AsP3Te6 (Cm) by r2SCAN+D3(BJ) → bulk modulus 27 GPa
Sc2Cu2Zn intermetallic (P4/mbm) by MACE-MPA-0 (machine-learned potential) → bulk modulus 71 GPa
Ta10CuPd intermetallic (P-1) by PET-OMat-S (machine-learned potential) → bulk modulus 191 GPa
calcium fluoride CaF2 (P4_2/mnm) by r2SCAN → bulk modulus 72 GPa; vs expt.: CaF2 (Fm-3m): bulk modulus 84.1 GPa (single crystal, 298 K, from single-crystal elastic constants)
iron nitride FeN2 (Pnnm) by MACE-MPA-0 (machine-learned potential) (remark: doubtful: it relaxed to a cell whose proportions differ from the given one's by over 8%) → bulk modulus 241 GPa; vs expt.: bulk modulus 344 GPa (powder X-ray diffraction in a diamond anvil cell)
Nb2Mo2CN3 (P2/m) by PET-MAD-S 1.6 (machine-learned potential) → bulk modulus 275 GPa
Cd4SiGeSe8 (Amm2) by MACE-MPA-0+D3(BJ) (machine-learned potential) → bulk modulus 31 GPa
ordered AmAs0.5P0.5 (P4/mmm) by PBEsol → bulk modulus 79 GPa
Ta2Nb2AsP7 (P1) by r2SCAN → bulk modulus 162 GPa
La2LuNiAl3Ge2 (Amm2) by PET-OMat-S (machine-learned potential) → bulk modulus 75 GPa
Zr3NO (R-3) by PBEsol → bulk modulus 200 GPa
PtNi2CuAl2 intermetallic (P4mm) by PBEsol → bulk modulus 187 GPa
iron hafnium silicide Fe2Hf3Si4 (C2/m) by MACE-MPA-0 (machine-learned potential) → bulk modulus 162 GPa
lithium hafnium bromide Li2HfBr6 (P-31m) by SevenNet-0+D3(BJ) (machine-learned potential) → bulk modulus 16 GPa
YInBi2 intermetallic (P4/mmm) by PBEsol → bulk modulus 54 GPa
CdHg2Te3 (Cmc21) by LDA → bulk modulus 47 GPa